Calculated properties

When rhombohedral Ti6InPb (R-3m, rhombohedral) is calculated with r2SCAN meta-GGA, the mean atomic volume is 18.4 Å³ per atom.
When orthorhombic Gd3LuS6 (Pmma, orthorhombic) is calculated with r²SCAN+rVV10, the mean atomic volume is 22.6 Å³ per atom.
We ran r2SCAN meta-GGA on tetragonal SrYPb (I4/mmm, tetragonal) (no spin) and found that its mean atomic volume is 35.1 Å³ per atom.
We ran GGA-PBEsol on hexagonal LaRuP (P6_3/mmc, hexagonal) and found that its mean atomic volume is 19.9 Å³ per atom.
When cubic Sr2Pd4H (F-43m, cubic) is calculated with r2SCAN meta-GGA, the mean atomic volume is 18.3 Å³ per atom.
When rhombohedral CeFe3Rh12 (R-3m, rhombohedral) is calculated with r2SCAN meta-GGA, the mean atomic volume is 14.2 Å³ per atom.
We ran r²SCAN+rVV10 on rhombohedral LiGeBr3 (R3c, rhombohedral) and found that its mean atomic volume is 27.6 Å³ per atom.
We ran GGA-PBE on vacancy-ordered double perovskite K2TiCl6 (Fm-3m) and found that its mean atomic volume is 28.1 Å³ per atom. As measured, it has a volume of 26.08 Å³/atom (diffraction).
When trigonal Nb2Se3S (P3m1, trigonal) is calculated with r²SCAN+D4, the mean atomic volume is 22.1 Å³ per atom.
We ran r2SCAN meta-GGA on rhombohedral NaGaO2 (R-3m, rhombohedral) and found that its mean atomic volume is 10.2 Å³ per atom. When NaGaO2 (Pna21) is measured, the volume is 13.12 Å³/atom (diffraction).
We ran r²SCAN+rVV10 on AgPb2BiSe4 (Cmmm) and found that its mean atomic volume is 26.8 Å³ per atom.
We ran HSEsol on rhombohedral BaSr2TeO6 (R3, rhombohedral) and found that its mean atomic volume is 15.0 Å³ per atom.